rhombohedral Cu3K3As2 [No. 166] by r2SCAN meta-GGA => V/N 24.5 Å³/atom
tetragonal AlAg2GeS4 [No. 82] by r2SCAN meta-GGA => V/N 22.4 Å³/atom
NaLi2RuH5 [Immm] by r2SCAN meta-GGA => V/N 9.1 Å³/atom
tetragonal CuPd9Mn2 [No. 123] by r2SCAN meta-GGA => V/N 14.6 Å³/atom
cubic Mo4AlTe4Se4 [No. 216] by r2SCAN meta-GGA => V/N 23.9 Å³/atom
trigonal PdCaSeO6 [No. 149] by r2SCAN meta-GGA => V/N 12.1 Å³/atom
C20H8S2 [P21/c] by r2SCAN+rVV10 => V/N 10.4 Å³/atom; vs measured: volume 10.75 Å³/atom (173 K, diffraction)
orthorhombic Zn3Sr4Si [No. 25] by r2SCAN meta-GGA => V/N 30.6 Å³/atom
Na2GaAlSe4 [I-4] by r2SCAN+rVV10 => V/N 25.6 Å³/atom
monoclinic AlGaMg2 [No. 11] by r2SCAN meta-GGA => V/N 20.4 Å³/atom
rhombohedral Ce3BaK2O8 [No. 160] by r2SCAN meta-GGA => V/N 19.5 Å³/atom
orthorhombic Fe2ScB6 [No. 71] by r2SCAN meta-GGA => V/N 8.5 Å³/atom